First-principles data

[r2SCAN+rVV10] WZrSe4 (P3m1), at the lattice parameters of WPtSe4: calculated band gap = 0.00 eV
[PBE] Mo4ZrN5 (Immm): volume = 10.6 Å³/atom
[r2SCAN+D3(BJ)] In3Ga2N2As3 (R3m): density of states within about 0.2 eV of the Fermi level = 0.140 states/eV per atom
[SevenNet-0 (machine-learned potential)] Co3Ir (Pmm2), (001)-plane biaxial strain: +3%: volume = 12.0 Å³/atom
[r²SCAN] cubic ZrN: bulk modulus = 264 GPa; vs measured: bulk modulus 216 GPa (single crystal, from measured single-crystal elastic constants)
[PBE] cubic ZnTe, +2% (001) biaxial strain, out-of-plane dimension fixed (remark: without LO-TO splitting): highest zone-center phonon frequency = 157 cm-1; vs measured: unstrained ZnTe (F-43m): highest zone-centre phonon 176.8 cm⁻¹ (inelastic neutron scattering at room temperature)
[LAK] fluorite ZrO2: Poisson's ratio (Hill average) = 0.306, longitudinal speed of sound in a polycrystal = 8.056 km/s, transverse speed of sound in a polycrystal = 4.259 km/s, elastic Debye temperature = 631.7 K; vs measured: Poisson's ratio 0.31 (cubic, 298 K); ZrO2 (phase not stated): longitudinal speed of sound 7.02 km/s (ceramic, sample density 5.70 g/cm3), transverse speed of sound 3660 m/s (ceramic, sample density 5.70 g/cm3)
[PBEsol] Nb (Im-3m): volume = 17.5 Å³/atom; vs measured: volume 18.56 Å³/atom (diffraction)
[MACE-MPA-0 (machine-learned potential)] Y2OTe2 (P-6m2): shear modulus (Hill average) = 6.22 GPa, Young's modulus (Hill average) = 17.92 GPa, elastic constant C11 = 60.97 GPa, elastic constant C12 = 59.61 GPa, elastic constant C13 = 21.89 GPa, elastic constant C33 = 124.1 GPa
[PBEsol] V6CN5 (P2/m): formation energy = -1.10 eV/atom
[PET-OMat-S (machine-learned potential)] GaTaC2 (P6_3mc): formation energy = 0.28 eV/atom
[PBEsol] Ca2NbSnO6 (Pmm2): volume = 13.3 Å³/atom
[r²SCAN] Ru5GeSi2 (P2/m), (100)-plane biaxial strain: -3%: calculated band gap = 0.00 eV
[PBEsol] GaInAsSb (R3m): density = 5.570 g/cm³, mean distance to the nearest neighbour = 2.549 Å, lattice constant a = 4.317 Å, lattice constant c = 21.13 Å, mean distance from the In site to its 4 nearest neighbours = 2.688 Å
[PET-MAD-S 1.6 (machine-learned potential)] Mo4IrPt3 (Pmm2), -2.25% (001) biaxial strain, out-of-plane dimension fixed: energy relative to the unstrained cell = 31.07 meV/atom, mean in-plane stress, positive in tension = -15.61 GPa
[LDA] SnS2 (I-42d), [001], [110] shear strain component = +2.4%: hole mass (harmonic mean over directions) = 0.415 m_e, energy relative to the unstrained cell = 0.931 meV/atom, shear stress = 0.502 GPa
[PET-OMat-S (machine-learned potential)] LiCaN (Pnma), +2% (001) biaxial strain, out-of-plane dimension fixed: energy relative to the unstrained cell = 5.713 meV/atom, mean in-plane stress, positive in tension = 3.075 GPa
[PBEsol] CoSi2 (P-3m1), at 4 GPa: density of states within about 0.2 eV of the Fermi level = 0.529 states/eV per atom, mean Fermi velocity = 4.502 10⁵ m/s
[LDA] BiPFe2O6 (R3m), ferromagnetic configuration: density of states within about 0.2 eV of the Fermi level = 0.373 states/eV per atom, spin polarisation near the Fermi level = -98.44 %, largest spin moment on one atom = 3.341 μB
[PBE] zinc-blende ZnS (F-43m), +1.2% biaxial strain in the (001) plane: hole mass (harmonic mean over directions) = 0.361 m_e, energy relative to the unstrained cell = 1.379 meV/atom, mean in-plane stress, positive in tension = 1.010 GPa; vs measured: unstrained ZnS (zincblende, F-43m): hole mass 0.59 m_e (300 K)
[optB88-vdW] GaIn3O6 (Pm), +2% uniaxial strain along [100]: mean electron effective mass = 0.15 m_e
[PBEsol] hexagonal Pd2Si, 2.5 GPa: density of states within about 0.2 eV of the Fermi level = 0.221 states/eV per atom
[Stillinger-Weber (force field)] HgZnTe2 (P3m1), +1% uniaxial strain along [0001]: energy relative to the unstrained cell = 0.487 meV/atom, uniaxial stress, positive in tension = 0.509 GPa
[r²SCAN] CaAgAs (P63/mmc) (remark: doubtful: so small a gap may close between the k-points): calculated band gap = 0.06 eV
[HSE06] NaLi2CuO2 (I4mm), (001)-plane biaxial strain: +3%: calculated smallest direct gap = 4.407 eV
[TPSS] WMoRuO9 (P4mm), (110)-plane biaxial strain: +2% (remark: doubtful): density of states within about 0.4 eV of the Fermi level = 0.328 states/eV per atom
[MACE-MPA-0 (machine-learned potential)] fluorite-type NiSi2, -2.25% [110] uniaxial strain, lateral dimensions fixed (remark: without LO-TO splitting): highest zone-center phonon frequency = 292 cm-1
[PBE] W4CS (I-4m2): volume = 14.1 Å³/atom
[Tersoff (force field)] ordered Si0.5Ge0.5 (C2/m), (100)-plane biaxial strain: +1.5%: energy relative to the unstrained cell = 5.502 meV/atom, mean in-plane stress, positive in tension = 2.701 GPa
[PBE] ScYAl2O6 (P4/mmm): formation energy = -3.03 eV/atom
[HSE06] SnHfSSe3, two-dimensional crystal (remark: doubtful: the run may have ended in a false, metastable or unconverged electronic or spin state): work function = 6.27 eV
[PBEsol] Fe3Ge (Pm-3m), -0.5% axial strain in the [110] direction: density = 8.583 g/cm³, mean distance to the nearest neighbour = 2.531 Å, shortest distance from Fe to its first shell of neighbours = 2.531 Å, longest distance from Fe to its first shell of neighbours = 2.545 Å, mean transverse strain = 0.170 %